DFT results

[r²SCAN+U] lithium magnesium manganese oxide LiMg₁₄MnO₁₆ [Pmmm, No. 47]: shortest Mn–O bond length = 1.91 Å, shortest Mg–O bond length = 2.03 Å, shortest Li–O bond length = 2.10 Å
[r2SCAN] intermetallic Au₆Zn₂Al [C2/m, No. 12]: occupation n_5d per Au atom = 9.7, E_F-referenced center of mass of the occupied Au 5d partial DOS = -5.04 eV, occupation n_3d per Zn atom = 10, E_F-referenced center of mass of the occupied Zn 3d partial DOS = -7.85 eV, occupation n_3p per Al atom = 2.6, E_F-referenced center of mass of the occupied Al 3p partial DOS = -4.61 eV
[r2SCAN] intermetallic La₃MgCu₂ [P4/mmm, No. 123]: abs. cross section per particle volume (small sphere in water, 400–700 nm) = 23 μm²/μm³, abs. cross section per particle volume (small sphere in water, 700–1350 nm) = 6.0 μm²/μm³
[r2SCAN] intermetallic VNi₁₂Sn₃ [P4/mmm, No. 123]: R(450 nm) = 57 %, R(550 nm) = 66 %, R(633 nm) = 67 %, R(650 nm) = 68 %
[r2SCAN] intermetallic ScTi₃Ni₄ [R3̄m, No. 166]: ε_2^inter(3 eV) = 19, ε_2^inter(5 eV) = 11
[r2SCAN] magnesium rhodium zinc boride Mg₃Rh₃Zn₂B [P6̄2m, No. 189]: elastic modulus c11 = 218 GPa, elastic modulus c12 = 110 GPa, elastic modulus c13 = 71.2 GPa, elastic modulus c33 = 245 GPa, elastic modulus c44 = 72.2 GPa
[r2SCAN] titanium zinc carbide Ti₅Zn₂C₃ [R3̄m, No. 166]: shear modulus = 92.0 GPa, Young's modulus of elasticity = 228 GPa, negative ratio of transverse to axial strain = 0.24, density ρ = 5.18 g/cm³, bulk modulus = 144 GPa, universal anisotropy factor A_U = 0.58
[r²SCAN+rVV10] RbKPbBr4 [I4mm]: energy above the ground-state hull = 101 meV atom⁻¹, cohesive energy E_c = 3.05 eV/atom, density ρ = 3.76 g/cm³, formation energy with SOC = -1.466 eV/atom
[r²SCAN+rVV10] sodium strontium bromide NaSr₃Br₇ [Cmcm, No. 63]: E(VB) − E(VB−1) = 0.00 eV
[r²SCAN+U+rVV10] cesium magnesium chromium bromide Cs₂MgCrBr₆ [C2/m, No. 12]: occupation n_5p per Cs atom = 6.0, DOS-weighted average of E − E_VBM over occupied Cs 5p states = -8.05 eV, occupation n_3d per Cr atom = 4.6, DOS-weighted average of E − E_VBM over occupied Cr 3d states = -2.08 eV, occupation n_4p per Br atom = 5.7, DOS-weighted average of E − E_VBM over occupied Br 4p states = -2.94 eV
[r2SCAN] platinum germanide Pt₅Ge [C2/m, No. 12]: ε_2^inter(0.5 eV) = 123, ε_2^inter(0.75 eV) = 73, ε_2^inter(1 eV) = 59, ε_2^inter(1.25 eV) = 51, ε_2^inter(1.5 eV) = 37, ε_2^inter(2 eV) = 25
[r2SCAN] intermetallic HfNb₂Fe [Cmcm, No. 63]: Hf 5d contribution to N(E_F) in states per eV per Hf atom = 0.87, Nb 4d contribution to N(E_F) in states per eV per Nb atom = 0.79, Fe 3d contribution to N(E_F) in states per eV per Fe atom = 0.68
[r2SCAN] Ta₆C₃N [R3, No. 146]: electronic DOS at the Fermi energy = 0.45 per eV per atom
[r2SCAN] intermetallic HfIrAu [I4mm, No. 107]: ε′(633 nm) = 9.1, imaginary dielectric function ε_2(633 nm) = 12
[r²SCAN+rVV10] CdAs2 [P41212]: valence-band hole effective mass within the ab plane = 1.1 m₀, hole effective mass along c = 0.50 m₀ [lab value: CdAs2 (I4122): hole mass = 0.346 m_e (in the basal plane, cyclotron resonance), hole mass = 0.094 m_e (along c, cyclotron resonance)]
[r²SCAN+U] francium gadolinium molybdenum oxide FrGdMo₂O₈ [P2/c, No. 13]: mean net atomic charge of Fr from Bader analysis = 0.93 e, mean net atomic charge of Gd from Bader analysis = 2.27 e, mean net atomic charge of Mo from Bader analysis = 2.78 e, mean net atomic charge of O from Bader analysis = -1.09 e
[r²SCAN + spin-orbit coupling] C₁₂H₆Cl₂N₄O₅ [P1̄, No. 2]: magnitude of the valence-band spin splitting = 0.00 meV, spin-splitting parameter α of the valence band = 0.00 eV Å, conduction-electron spin splitting = 0.00 meV, spin-splitting coefficient α for conduction electrons = 0.00 eV Å
[r2SCAN] Eu₂GeMoO₈ [I4̄, No. 82]: opposite-spin valence band edge below the VBM = 0.28 eV, onset of opposite-spin states above the bottom of the conduction band = 2.31 eV
[r2SCAN] scandium tantalum cobalt antimonide ScTaCo₂Sb₂ [Pmn2₁, No. 31]: hole effective mass along [100] = 0.56 m₀, hole effective mass along c = 1.1 m₀
[r2SCAN] ordered BaPt₂Sb₁.₅As₀.₅ [P4̄m2, No. 115]: mean net atomic charge of Ba from Bader analysis = 1.31 e, mean net atomic charge of Pt from Bader analysis = -0.89 e, mean net atomic charge of Sb from Bader analysis = 0.34 e, mean net atomic charge of As from Bader analysis = -0.08 e
[r2SCAN] ScInSn [Cmcm]: mean net atomic charge of Sc from Bader analysis = 1.41 e, mean net atomic charge of In from Bader analysis = -0.31 e, mean net atomic charge of Sn from Bader analysis = -1.10 e
[r2SCAN] intermetallic SmCuCd [P6̄2m, No. 189]: ε_2^inter(3 eV) = 8.5, ε_2^inter(5 eV) = 7.1
[r2SCAN] calcium silver fluoride Ca₂Ag₄F₉ [C2/c, No. 15]: electronic DOS at the Fermi energy = 0.37 per eV per atom
[r2SCAN] La9Ru4In5 [I4/mmm]: electronic DOS at the Fermi energy = 0.69 per eV per atom